First-principles data

With PBEsol+DMFT, we obtain for Co2Pt2Cu [Imm2] a largest local d moment surviving at long times in the paramagnet of 1.267 μB, a largest unscreened (instantaneous) d-shell local moment of 1.768 μB and a quasiparticle mass renormalization of 2.796.
With hybrid DFT (HSE06), we obtain for neutral Pd on the Hf site (PdHf) in HfPdCu [P4/nmm, #129] (24 atoms/cell) a density of states within about 0.4 eV of the Fermi energy of 0.367 states/eV per atom.
Calculations on a neutral C interstitial (C_i) in Ti10PdSb5 [C2, #5] (32 atoms/cell) with DFT (r2SCAN) yield a density of states within about 0.4 eV of the Fermi energy of 0.817 states/eV per atom.
Calculations on O-site N (NO) (site 1 of 6) in CdHg2SeO6 [P-1, #2] (1 out of 24) with PBEsol+D3 yield a net magnetic moment of the simulation cell (spin only) of 1 μB and a largest atomic spin magnetic moment of 0.778 μB.
With DFT (r2SCAN), we obtain for an ultrathin sheet of SnS (tin monosulfide) [Cmc21, #36] (thickness of 2 layers) a VBM depth below vacuum of 4.87 eV. In experiments on SnS (Pnma), the ionisation energy is 4.71 eV (single crystal, 300 K, XPS).
Calculations on the (110) surface of SrSnS2 [P21/m] (8.8 Å film) with vdW-DF2 yield a conduction band minimum below the vacuum level of 3.12 eV.
Calculations on a thin (001)-oriented layer of BaNiSi (ca. 8 Å thick, in the ordered crystal's own setting, outermost Si sites occupied by Ge) with DFT (r2SCAN) yield a density of states within about 0.2 eV of the Fermi energy of 0.765 states/eV per atom.
Calculations on In2GaTe3 [C2/m, #12] with DFT (r2SCAN) yield a formation energy per atom of -0.33 eV per atom.
Calculations on Zn2Ag3 [C2/m, #12] with hybrid DFT (HSE06) (remark: doubtful: the k-mesh, or the interpolation on it, may be too coarse) yield a density of states within about 0.4 eV of the Fermi energy of 0.222 states/eV per atom.
With DFT (r2SCAN), we obtain for a neutral missing Nb atom (VNb) (16-fold site) in NbCo [P63/mmc, #194] (Nb-rich case, periodic cell with 36 atoms) a defect formation enthalpy ΔHf of 2.72 eV.
Calculations on Ir3Fe4 [I4/mmm] with DFT (PBEsol) yield a mean atomic volume of 12.4 A^3/atom.
Calculations on MgSc2Br6 [C2/m, #12] with rev-vdW-DF2 yield a density of states within about 0.4 eV of the Fermi energy of 0.509 states/eV per atom.
Calculations on a (10-10) film of Zr6PdSe2 (about 13 Å thick (on the ordered crystal's own axes), with Hf for the outermost Zr) with DFT (PBEsol) yield a calculated band-gap energy of 0.00 eV.
With hybrid DFT (HSE06), we obtain for a neutral missing Cu atom (VCu) in ScCu6O8 [Fm-3m, #225] (30 atoms/cell) a density of states within about 0.4 eV of the Fermi energy of 0.322 states/eV per atom.
With hybrid DFT (HSE06), we obtain for SrMgAu2Ga2 [P-3m1, #164] (remark: doubtful) a density of states within about 0.4 eV of the Fermi energy of 0.338 states/eV per atom.
With DFT (PBEsol), we obtain for Co-site Mn (MnCo) (3-fold site) in Co2AgAl4 [R3m, #160] (1 out of 8) a substitution energy E_sub of 0.01 eV.
Calculations on a thin (100)-oriented layer of ScAuAg (approx. thickness 9 Å, Pd instead of the outermost Ag) with HISS+SOC yield a calculated band-gap energy of 0.00 eV.
With DFT (PBEsol), we obtain for a neutral missing H atom (VH) (10-fold site) in La2PoH4 [R-3m, #166] (supercell size: 49 atoms, reference: pure elements) a defect formation enthalpy ΔHf of 1.18 eV.
Calculations on neutral Sn on the In site (SnIn) in Au4Ag5InSn2 [P3m1, #156] (48 atoms/cell) with MS-PBEl yield a density of states within about 0.4 eV of the Fermi energy of 0.303 states/eV per atom.
With DFT (LDA), we obtain for the (101) surface of Ag2HgI4 (silver tetraiodomercurate) [I-42m, #121] (film thickness 11.3 Å) a calculated minimum vertical band gap of 1.616 eV. In experiments on Ag2HgI4 (I-4), the band gap is 2.45 eV (nanostructure, diffuse reflectance).
Calculations on Ba-site Lu (LuBa) in rhombohedral barium titanate (1 out of 9) with DFT (r2SCAN) yield a lattice parameter a of 5.657 Å, a lattice constant c of 6.949 Å and a change in average atomic volume of -0.960 %.
With DFT (r2SCAN), we obtain for AgCu8Sn3 [C2] a lattice parameter a of 5.481 Å, a lattice parameter b of 5.481 Å and a lattice constant c of 11.94 Å.
With DFT (r2SCAN), we obtain for Nb4CuSi [P4/mcc, #124] a density of states within about 0.4 eV of the Fermi energy of 0.832 states/eV per atom.
Calculations on the (10-10) surface of Y3Ag3Si2Ge [P-62m, #189] (film thickness 18.1 Å) with DFT (PBEsol) yield a density of states within about 0.2 eV of the Fermi energy of 0.247 states/eV per atom.